Calculated properties

PbSi3Te4 in R3m; HSE (remark: without spin-orbit coupling); calculated band gap Eg: 0.48 eV
GeTe3Zr in Pnma; HSE; calculated band gap Eg: 0.43 eV
PdSe in P42/mmc; HSE; calculated band gap Eg: 0.10 eV; vs expt.: PdSe (P42/m): band gap 0.2 eV (thermal gap)
K4O5Te in I4; TASK; calculated band gap Eg: 3.27 eV
ZrO2 in P42/nmc; r2SCAN+rVV10; calculated band gap Eg: 4.58 eV; vs expt.: band gap 5.8 eV (tetragonal)
Ag2ZnSiTe4 in I-4; G0W0 with spin-orbit coupling; calculated band gap Eg: 1.51 eV
Mg2GaPN4 in Pmn21; DD-r2SCANH with spin-orbit coupling; calculated band gap Eg: 4.94 eV
Cs2Li2O4Si in P-1; HSE; calculated band gap Eg: 5.54 eV
C6N16 in P63/m; HSE; calculated band gap Eg: 3.74 eV
In4PSb3 in Pmm2; HSE (remark: without spin-orbit coupling); calculated band gap Eg: 0.23 eV
O4SiTh in I41/amd; HSE; calculated band gap Eg: 6.99 eV
FeSi-type RuSi in P213; G0W0 with spin-orbit coupling; calculated band gap Eg: 0.37 eV; vs expt.: band gap 0.31 eV (activated resistivity)
SrHfGeO5 in C2/c; HSE; calculated band gap Eg: 5.49 eV
S6Sb3Sc in R-3; DD-r2SCANH with spin-orbit coupling; calculated band gap Eg: 2.36 eV
Li3LaAs2 in P-3m1; G0W0 with spin-orbit coupling; calculated band gap Eg: 0.82 eV
BeO3Zn2 in Imm2; DD-r2SCANH with spin-orbit coupling; calculated band gap Eg: 4.83 eV